Simulation summary

## cubic In2Ni6C (Fm-3m, no. 225), (111)-oriented surface, 8.6 Å thick film
DFT-r2SCAN results
workfunction: 4.85 eV

## orthorhombic FeLaSi2 (Cmcm, no. 63), (001)-oriented surface, 4.0 Å thick film
DFT-HSE06 results
remark: doubtful
workfunction: 3.54 eV

## orthorhombic TiNi6Si2Ge2 (Amm2, no. 38)
vdW-DF-C09 results
remark: doubtful: it includes the strain energy of another functional's geometry
energy relative to the composition-weighted average of Ni6TiGe4 and Ni6TiSi4 in their P-6m2 forms: -13.25 meV atom⁻¹

## tetragonal Pt4CrV3 (I4/mmm, no. 139)
DFT (LDA) results
density of states within about 0.4 eV of the Fermi energy: 0.841 states/eV per atom
spin polarization near the Fermi level: 1.42 %
maximum local spin moment: 1.134 μB
energy relative to the composition-weighted average of VPt and CrPt in their P4/mmm forms: -12.23 meV atom⁻¹

## ScPd6PbGe (P-6)
DFT-PBEsol results
isotropic aggregate VP: 4.245 km s⁻¹
S-wave velocity of the polycrystalline material: 1.902 km s⁻¹
Debye temperature ΘD from the average sound velocity: 252.8 K

## trigonal AlZr6Te2 (P31m, no. 157), neutral native Te interstitial, 27-atom simulation cell
DFT-r2SCAN results
density of states within about 0.4 eV of the Fermi energy: 0.664 states/eV per atom

## monoclinic Cd4Te2SSe (Cm, no. 8)
OFR2 results
cell volume per atom: 30.2 Å^3/atom

## tetragonal CdAg2I4 (I-42m, no. 121), (101)-oriented surface, 5.7 Å thick film
DFT-HSE06 results
theoretical band gap Eg: 3.63 eV

## cubic LiCl (F-43m, no. 216), (110)-oriented surface, 15.4 Å thick film
WC results
theoretical band gap Eg: 5.83 eV
experiment: bulk LiCl (phase not stated): band gap 9.4 eV (minimum gap)

## triclinic GaSc2BN4 (P1, no. 1)
DFT-r2SCAN results
mean nearest-neighbour (NN) distance of boron for a coordination number of 6: 2.330 Å

## triclinic Al11RuY (P-1, no. 2), neutral Al-site vacancy (next to 8 Al and 2 Ru), 26-atom simulation cell
DFT-r2SCAN results
mean radial shift ⟨Δr⟩ of the defect's first neighbours (negative if inward): -0.081 Å
maximum atomic displacement in the host lattice: 0.178 Å

## trigonal Al2LaGe2 (P-3m1, no. 164)
DFT-PBEsol results
cell length a: 4.291 Å
unit-cell parameter c: 6.935 Å
volumetric mass density: 5.078 g/cm3
mean nearest-neighbour distance: 2.667 Å
minimum nearest-neighbour distance: 2.560 Å
experiment: a = 4.297, c = 7.013 Å (diffraction)